First-principles data

sX-LDA predicts that the (001) surface of K2NiF4 (I4/mmm) (19.4 Å film) (remark: not the ground state) has a maximum atom-resolved spin moment of 1.859 Bohr magnetons.

As measured, GdAlO3 (Pnma) has an ordered moment of 6.1 μB (for Gd, below 0.83 of the Néel temperature, neutron diffraction). r2SCAN predicts that GdAlO3 (Imma) has a maximum atom-resolved spin moment of 6.924 Bohr magnetons.

HSE06 gives VSnS2Se2 (P-3m1, No. 164) a maximum atom-resolved spin moment of 1.387 Bohr magnetons.

PBEsol+SOC predicts that the (100) surface of UOSe (P4/nmm) (3.8 Å film) has a maximum atom-resolved spin moment of 1.652 Bohr magnetons and a maximum absolute site-resolved orbital moment m_orb of 2.523 Bohr magnetons.

SCAN+rVV10 gives MgCrF6 (R-3, No. 148) a maximum atom-resolved spin moment of 1.901 Bohr magnetons.

PBEsol+SOC gives a sheet of Hf2VS4Te2 (C2/m) (1 layer) a maximum atom-resolved spin moment of 1.451 Bohr magnetons and a maximum absolute site-resolved orbital moment m_orb of 0.038 Bohr magnetons.

r2SCAN gives Mn2HfSnO6 (R3, No. 146) a maximum atom-resolved spin moment of 4.295 Bohr magnetons.

HISS predicts that V_Y⁰ in a sheet of YHBrI (36-atom cell) (remark: doubtful: differences from other cells or methods may come from unequal k-meshes, smearings or other settings) has a maximum atom-resolved spin moment of 0.560 Bohr magnetons.

HSE06 gives a nanosheet of TiV2Se6 a maximum atom-resolved spin moment of 1.521 Bohr magnetons.

r2SCAN+rVV10 gives K2H6CoP2O8 (C2/m, No. 12) a maximum atom-resolved spin moment of 2.663 Bohr magnetons.

SOGGA11 predicts that Br_i⁰ in FeOBr (P2/c, No. 13) (24-atom cell) (remark: doubtful) has a maximum atom-resolved spin moment of 3.629 Bohr magnetons.

HSE06 predicts that Ti4CrN5 (R-3m) has a maximum atom-resolved spin moment of 2.396 Bohr magnetons.

Measurements on MnO2 (rutile, P42/mnm) find an ordered moment of 2.34 μB (for Mn, neutron scattering). LDA predicts that gamma-MnO2 (C2/m) (remark: not the ground state) has a maximum atom-resolved spin moment of 2.897 Bohr magnetons.

HISS predicts that V_Sr⁰ in Sr2FeAlO6 (P4/mmm, No. 123) (40-atom cell) has a maximum atom-resolved spin moment of 3.216 Bohr magnetons.

PBEsol predicts that MnBiNbO5 (P1, No. 1) has a maximum atom-resolved spin moment of 4.103 Bohr magnetons.

PBEsol predicts that In_Mo (site 1 of 2) in β′-MoO3 (1 in 8) has a maximum atom-resolved spin moment of 0.613 Bohr magnetons.

PBEsol predicts that Li2MnTeO6(100) (C2, No. 5) (7.1 Å film) has a maximum atom-resolved spin moment of 2.438 Bohr magnetons.

HSE06 predicts that ZnVO3 (P-1) has a maximum atom-resolved spin moment of 0.796 Bohr magnetons.

HISS gives MgLa2VO6 (R-3, No. 148) a maximum atom-resolved spin moment of 0.843 Bohr magnetons.

In the lab, BiFeO3 (R3c) shows an ordered moment of 3.7 μB (perovskite, for Fe, neutron diffraction). PBEsol gives rhombohedral BiFeO3 (R3c) a maximum atom-resolved spin moment of 3.610 Bohr magnetons.

PBEsol predicts that Ru_Ag in delafossite AgAlO2 (R-3m, No. 166) (1 in 7) (remark: doubtful: differences from other cells or methods may come from unequal k-meshes, smearings or other settings) has a maximum atom-resolved spin moment of 1.659 Bohr magnetons.

HSE06 predicts that Mn2Zr3S8 (C2/m, No. 12) has a maximum atom-resolved spin moment of 4.495 Bohr magnetons.

HSE06 gives In substituting for Cu in CuBC4N4 (P-43m) (1 in 4) (remark: doubtful: the result may have an error that comes from the set-up or the analysis) a maximum atom-resolved spin moment of 0.131 Bohr magnetons.

HSEsol predicts that AgSnCrSe3 (Cmcm, No. 63) has a maximum atom-resolved spin moment of 3.145 Bohr magnetons.